Within GGA-PBEsol, trigonal In4Al2PSb5 [P3m1] is found to have a V/N of 31.1 Å³/atom.
Sr2MgTe3 [P-3m1] was studied in DFT-LDA, where its V/N equals 31.3 Å³/atom.
orthorhombic Na2LiTlI4 [Cmmm] was studied in r²SCAN, where its V/N equals 34.6 Å³/atom.
Within SCAN+rVV10, tetragonal Rb4OBrI [I4mm] is found to have a V/N of 37.3 Å³/atom.
rhombohedral LaBN2 [R-3m] (-2.25% biaxial strain in the (10-10) plane) was studied in r²SCAN, where its V/N equals 16.3 Å³/atom. Measurements on unstrained LaBN2 (P-1) find a volume of 12.64 Å³/atom (diffraction).
gamma-MgAgSb was studied in WC, where its V/N equals 23.2 Å³/atom. Experimentally, MgAgSb (I-4c2) has a volume of 22.27 Å³/atom (diffraction).
SrSnHgO2Br2 [Cm] was studied in MACE-MPA-0 (machine-learned potential), where its V/N equals 23.9 Å³/atom.
Within GGA-PBEsol, SeO2 [P41212] is found to have a V/N of 14.3 Å³/atom. As measured, SeO2 (P42/mbc) has a volume of 14.58 Å³/atom (139 K, diffraction).
Within PET-OMAD-S (machine-learned potential), CsCl-type LiAu (1 + 1 superlattice) is found to have a V/N of 14.3 Å³/atom.
Within rev-vdW-DF2, trigonal TiTaCSe2 [P3m1] is found to have a V/N of 16.8 Å³/atom.
Within r²SCAN, rhombohedral Zr4CN3 [R-3m] (at 3 GPa) is found to have a V/N of 12.2 Å³/atom.
Within vdW-DF3-opt2, ZnGa [R-3m] is found to have a V/N of 16.4 Å³/atom.
Within PET-OMAD-S (machine-learned potential), tetragonal Sc2PdAg [P4/mmm] is found to have a V/N of 18.3 Å³/atom.
cubic Zr2MoRu [Fm-3m] was studied in GGA-PBEsol, where its V/N equals 17.3 Å³/atom.
Within SevenNet-0+D3(BJ) (machine-learned potential), monoclinic InGaSSe2 [Cc] is found to have a V/N of 25.2 Å³/atom.
Cu2AuAsSe4 [I-42m] was studied in DFT-LDA, where its V/N equals 22.4 Å³/atom.